compound  symmetry  system  functional  remark  result  observed
CsCd4P3  P4/mmm  -  hybrid DFT (HSE06)  -  computed widest gap near the Fermi level 1.184 eV; computed gap between filled and empty levels 1.184 eV  -
YZr2Cu9  R-3m  -  r2SCAN+SOC  -  density of states within about 0.4 eV of the Fermi level 0.653 states/eV per atom  -
FrCuO (100) surface  Cmcm  12.2 Å thick layer  hybrid DFT (HSE06)  -  mean distance to the nearest neighbour 2.207 Å; distance between the film's outermost nuclei 9.229 Å; shortest distance between two atoms 1.820 Å  -
Cu3VSSe3  R3m  -  hybrid DFT (HSE06)  -  hole mass (harmonic mean over directions) 0.584 m_e; shear modulus (Hill average) 20.95 GPa; Young's modulus (Hill average) 52.26 GPa; elastic constant C11 61.46 GPa; elastic constant C12 19.17 GPa; elastic constant C13 23.16 GPa  -
CaPb2Br6  C2/m  -  sX-LDA  -  computed smallest direct gap 3.930 eV  -
Mn3Fe8Si5  Pm-3m  -  hybrid DFT (HSE06)  -  volume 10.5 Å³/atom  -
ordered Ga0.75Al0.25P0.25Sb0.75  P3m1  -  SevenNet-l3i5 (machine-learned potential)  -  lowest optical phonon at the zone centre (negative if imaginary) 37.18 cm⁻¹  -
Cs3CdBr5  I4/mcm  neutral vacancy on the cesium sublattice (11-fold site), calculated in a cell of 36 atoms  r2SCAN+D4  -  computed widest gap near the Fermi level 3.974 eV; computed gap between filled and empty levels 0.000 eV  -
Sr2FeO3F  I4mm  neutral vacancy on the strontium sublattice (next to 4 F and 5 O), calculated in a cell of 28 atoms  vdW-DF2  -  net spin moment of the cell 1.999 μB; largest spin moment on one atom 3.593 μB  -
MgInSnBi (110) surface  P4mm  14.6 Å thick layer  DFT (LDA)  -  work function 4.17 eV  -
V4AgTe8 (001) surface  F-43m  10.9 Å thick layer  PBEsol+DMFT  -  largest lasting moment of a d shell in the paramagnet 1.947 μB; largest instantaneous moment of a d shell 2.525 μB  -
BaMg4Pd  Pmma  neutral Pd vacancy, 24-atom cell  HISS  -  density of states within about 0.4 eV of the Fermi level 0.511 states/eV per atom  -
Ga7N3SbAs3  R3  -  hybrid DFT (HSE06)  -  computed band gap 1.06 eV  -
In2GaPAs2  P1  -  DFT (LDA)  -  computed gap between filled and empty levels 0.023 eV  -
Rh2PdAl3  P4/mmm  Hg substituting for Al (8-fold site), 16.7% Hg  DFT (r2SCAN)  -  density of states within about 0.4 eV of the Fermi level 0.296 states/eV per atom  -
silver(II) fluoride  Pbcn  -  DFT (PBEsol)  -  volume 14.1 Å³/atom  AgF2 (Pbca): volume 13.80 Å³/atom (diffraction)
beryllium oxide  F-43m  -  SCAN+rVV10  -  computed widest gap near the Fermi level 7.736 eV; computed gap between filled and empty levels 7.736 eV  BeO (wurtzite, P63mc): band gap 10.6 eV
Ca4IrCu (001) surface  C2/c  10.6 Å thick layer  r2SCAN+D3(BJ)-ATM+SOC  -  work function 2.73 eV  -
Mo2ReSSe5  Cm  atomically thin sheet, 2-layer stack  BEEF-vdW  doubtful  work function 4.27 eV  -
Si5C  P2/m  As substituting for Si (site 3 of 5), 1 in 20  HISS  -  density of states within about 0.4 eV of the Fermi level 0.076 states/eV per atom  -
GaGe2Bi  I-42d  -  WC  doubtful: it includes the strain energy of another functional's geometry  energy of formation 0.12 eV/atom  -
Ba2P (001) surface  Fd-3m  13.1 Å thick layer  WC  doubtful: it includes the strain energy of another functional's geometry  surface energy 0.46 J/m2  -
LaGa3Al  I4mm  -  DFT (LDA)  -  density of states within about 0.2 eV of the Fermi level 0.375 states/eV per atom  -
BaBrI  P-62m  -  r2SCAN-L  -  mean electron mass 0.61 m_e  -